Calculated properties

Formula  Space group  System  lab value  Theory  Remark  Result
Ag3 Au1  P63/mmc  -  -  DFT (PBEsol)  -  atomic volume 16.7 Å³/atom
As7 Ga4 In4 P1  Pm  -  -  PET-OMAD-S+D3(BJ) (machine-learned potential)  -  ΔH_f -0.19 eV per atom
zinc-blende AlAs(110)  F-43m  t_film = 6.1 Å  AlAs (F-43m): ionisation energy = 6 eV  HSE06@PBE  -  ionisation energy 5.76 eV
Co1 Ni1 Pt1(001)  P2/m  t_film = 6.4 Å  -  DFT (PBE)  -  magnetization M 1.03 Bohr magnetons per atom
MoSi3C4  P3m1  neutral C vacancy (site 1 of 4), 32-atom cell, from the pure elements  -  LAK  doubtful: it includes the strain energy of another functional's geometry  defect formation energy 0.58 eV
C5 Si3  P3m1  -  -  GFN1-xTB (tight binding)  -  atomic volume 9.9 Å³/atom
WC-type TaN  -  -  TaN (phase not stated): formation enthalpy = -251 kJ/mol, or -1.301 eV/atom (single crystal, 298 K)  r2SCAN meta-GGA  -  ΔH_f -1.35 eV per atom
Cu2 O1(111)  Pn-3m  t_film = 9.8 Å  ionisation energy = 5.62 eV (cuprite, simple cubic, (111) face, 300 K, photoemission with 6 eV laser light)  vdW-DF-C09  -  ionisation energy 5.03 eV
Hf1 Sb2 Zn1(11-20)  R3m  t_film = 9.0 Å  -  DFT (PBE)  -  mean NN distance 2.808 Å; film thickness t from the outermost nuclear positions 6.389 Å; minimum distance between any two atoms 2.686 Å
wurtzite InP(10-10)  -  t_film = 10.8 Å  InP (P63mc): band gap = 1.42 eV (nanostructure, 300 K, photoluminescence)  vdW-DF-cx  -  calculated E_g^dir 0.977 eV
Mg2 S1 Se1  R3m  antimony substituting for magnesium (next to 3 S and 1 Se), 1 out of 14  -  r2SCAN meta-GGA  -  energy of substitution 4.30 eV
Ge3 S1 Se1 Te1(010)  Cm  t_film = 4.0 Å  -  DFT-LDA  -  conduction band minimum below the vacuum level 4.04 eV